A15 trimolybdenum silicide (#223), Na_Mo center, 1 in 24
functional: r2SCAN meta-GGA
substitutional energy: 3.41 eV

K2Ag2GeS4 (#70)
functional: DFT (PBEsol)
volume per atom: 24.0 Å³ per atom
expt.: K2Ag2GeS4 (C2/c): volume 24.66 Å³/atom (diffraction)

TiHf2TaSe8 (P2/m), Cl substituting for Se (site 2 of 4), 1 in 16
functional: rVV10
remark: doubtful: a reported test of magnetic order or of stability may not show what is said of it
substitutional energy: -0.73 eV

NbSn3S7Se (#156), In_Sn center (site 3 of 3), 1 in 9
functional: DFT-LDA
remark: doubtful: it includes the strain energy of another functional's geometry
substitutional energy: 0.68 eV

IrRhIn2 (Fm-3m), (110) surface, 11.3 Å film
functional: HSE06 hybrid DFT
computed bandgap energy: 0.00 eV

Cd5HgS3Se3 (#8)
functional: CAM-B3LYP
computed maximum gap around the Fermi energy: 4.171 eV
computed HOMO-LUMO gap: 4.171 eV

VHfNbC3 (#156), (11-20) surface plane, 6.2 Å film
functional: HSE06 hybrid DFT
electronic DOS in a window of about ±0.2 eV centered on the Fermi energy: 0.311 states/eV per atom

rhombohedral Ba2BiSbO6
functional: r2SCAN meta-GGA
mixing enthalpy with respect to R-3 BaBiO3 and R-3 BaSbO3: -141.6 meV/atom

InSb3S6 (Cmc21), sheet, 1 layer
functional: r2SCAN meta-GGA
electron affinity (EA): 4.26 eV

orthorhombic bismuth iron oxide, (1 0 0) surface plane, 8.3 Å film
functional: r2SCAN meta-GGA
remark: not the ground state; doubtful: the result may have an error that comes from the set-up or the analysis
largest single-site spin moment (m_max): 4.047 μB

BaY3Ru (#51), (0 0 1) surface plane, 6.6 Å film
functional: r2SCAN+SOC
γ_surf: 0.58 J m⁻²

Hf4Ru3Ir (#139), (1 0 0) surface plane, 9.1 Å film
functional: r2SCAN meta-GGA
workfunction: 4.45 eV